Simulation summary

La3ZrPd12 (No. 123)
functional: r²SCAN
bulk elastic modulus: 130 GPa

LaAlTeO6 (No. 163)
functional: r²SCAN
bulk elastic modulus: 150 GPa

Ba8Sr23RuO32 (Pmmm)
functional: r²SCAN
bulk elastic modulus: 85 GPa

Ti6BAs2 (P-62m)
functional: r²SCAN
bulk elastic modulus: 156 GPa

ZrTaS4 (No. 10)
functional: r²SCAN+D4
bulk elastic modulus: 39 GPa

Zr4IrCu (I422)
functional: r²SCAN
bulk elastic modulus: 133 GPa

Fe2Co3Ga (No. 164)
functional: r²SCAN
bulk elastic modulus: 208 GPa

CoTeO3 (No. 62)
functional: r²SCAN+U
bulk elastic modulus: 100 GPa

La3PdCu5 (P-62m)
functional: r²SCAN
bulk elastic modulus: 74 GPa

LaAgSb2 (No. 129)
functional: r²SCAN
bulk elastic modulus: 65 GPa
experiment: bulk modulus = 74 GPa (powder, synchrotron XRD in a diamond anvil cell)

Sn2Te3 (No. 166)
functional: r²SCAN
bulk elastic modulus: 24 GPa

Li2HgSiSe4 (No. 121)
functional: r²SCAN+rVV10
bulk elastic modulus: 40 GPa

Ti6Zn7 (R-3m)
functional: r²SCAN
bulk elastic modulus: 119 GPa

corundum-type In2O3
functional: r²SCAN
bulk elastic modulus: 176 GPa
experiment: bulk modulus = 176 GPa (powder, room-temperature X-ray diffraction in a diamond anvil cell)

AgCuAl2Te4 (No. 82)
functional: r²SCAN
bulk elastic modulus: 52 GPa

NdIr2B2 (Fddd)
functional: r²SCAN
bulk elastic modulus: 204 GPa

NbV (No. 221)
functional: r²SCAN
bulk elastic modulus: 146 GPa
experiment: NbV (alloy, Im-3m): bulk modulus = 153.8 GPa (from elastic constants measured by in-situ neutron diffraction)

Lu2NiIn2Sn4 (Cmmm)
functional: GGA-PBEsol
bulk elastic modulus: 73 GPa

Tl2Zn3F8 (No. 166)
functional: r²SCAN+rVV10
bulk elastic modulus: 42 GPa

CaCu2Si (P63/mmc)
functional: r²SCAN
bulk elastic modulus: 75 GPa

Gd5Y3O12 (C2/c)
functional: r²SCAN
bulk elastic modulus: 144 GPa

Ba7Sr8TaO4(O2)14 (No. 1)
functional: r²SCAN
bulk elastic modulus: 67 GPa

Na3BiNi2O6 (No. 12)
functional: r²SCAN+U
bulk elastic modulus: 111 GPa

Ca5MgO6 (No. 12)
functional: r²SCAN
bulk elastic modulus: 122 GPa